trigonal TaPt2 (P-3m1, #164)
functional: r2SCAN
volume: 16.2 Å3/atom
experimental value: TaPt2 (Cmcm): volume = 15.90 Å³/atom (diffraction)

AgHg3 (Cmcm)
functional: revTPSS
volume: 21.0 Å3/atom

rhombohedral CdAl2Se2S2 (R-3m, #166)
functional: HSE06+D3
volume: 22.4 Å3/atom

trigonal CsSn9Se12S6 (P-3m1, #164)
functional: r2SCAN+rVV10
volume: 35.3 Å3/atom

PtWO4 (P42/m)
functional: r2SCAN+U
volume: 18.2 Å3/atom

AgCu2NbTe4 (P-42m)
functional: r2SCAN
volume: 28.5 Å3/atom

Mo12C (P4/nmm)
functional: r2SCAN
volume: 14.8 Å3/atom

CaSn3 (Pm-3m)
functional: PBEsol
volume: 25.8 Å3/atom
experimental value: volume = 26.49 Å³/atom (diffraction)

KZr4N5 (R-3m)
functional: PBEsol
volume: 13.1 Å3/atom

hexagonal Na3Mg2Zr8Cd3N4 (P-6m2, #187)
functional: r2SCAN
volume: 20.0 Å3/atom

rhombohedral K3SbTe3 (R3m, #160)
functional: HSE06+D3
volume: 35.7 Å3/atom
experimental value: K3SbTe3 (P213): volume = 40.09 Å³/atom (diffraction)

MnPd4 (I4/m)
functional: r2SCAN
volume: 14.9 Å3/atom

monoclinic NiRh2Bi6 (P2_1/c, #14)
functional: r2SCAN
volume: 24.6 Å3/atom

monoclinic Ag2HgSnTeSe3 (Cm, #8)
functional: r2SCAN+rVV10
volume: 28.9 Å3/atom

K2PaF7 (C2/c)
functional: r2SCAN+rVV10
volume: 14.8 Å3/atom
experimental value: volume = 15.15 Å³/atom (100 K, diffraction)

trigonal Pb6Zr15N10 (P-3m1, #164)
functional: r2SCAN
volume: 16.6 Å3/atom

tetragonal Ba2InAlO5 (I4/mmm, #139)
functional: HSE06
volume: 15.3 Å3/atom
experimental value: Ba2InAlO5 (P63/mmc): volume = 15.78 Å³/atom (diffraction)

rhombohedral GaSn4Bi (R-3m, #166), nonmagnetic calculation
functional: r2SCAN
volume: 33.7 Å3/atom

ZnCrO4 (Cmcm)
functional: r2SCAN+rVV10
volume: 11.7 Å3/atom

monoclinic Al2Si2O7 (P2_1/c, #14)
functional: r2SCAN
volume: 10.4 Å3/atom

cubic Ni3AuN (Pm-3m, #221)
functional: r2SCAN
volume: 11.0 Å3/atom

calcite calcium carbonate
functional: r2SCAN
volume: 12.2 Å3/atom
experimental value: volume = 12.25 Å³/atom (diffraction)

monoclinic Cu2In2Se3S (C2, #5)
functional: r2SCAN
volume: 23.6 Å3/atom

K3NaCu4Se4 (P4mm)
functional: optB86b-vdW
volume: 21.8 Å3/atom

trigonal Au3Ti10N9 (P-3m1, #164)
functional: r2SCAN
volume: 10.9 Å3/atom

SnMo6Se8 Chevrel phase
functional: r2SCAN
volume: 21.3 Å3/atom

rhombohedral HfTiN2 (R-3m, #166)
functional: r2SCAN
volume: 10.6 Å3/atom

tetragonal terbium pyrogermanate
functional: r2SCAN+rVV10
volume: 13.1 Å3/atom
experimental value: volume = 13.32 Å³/atom (diffraction)

orthorhombic Mo2NiPt3 (Pmmm, #47)
functional: r2SCAN
volume: 14.4 Å3/atom

orthorhombic NaBa2Sm3Ag2O10 (Amm2, #38)
functional: r2SCAN
volume: 14.6 Å3/atom

Ti4Sb7Se17 (P-1)
functional: r2SCAN+D4
volume: 26.6 Å3/atom

inverse spinel copper ferrite (Imma, #74)
functional: r2SCAN
volume: 10.5 Å3/atom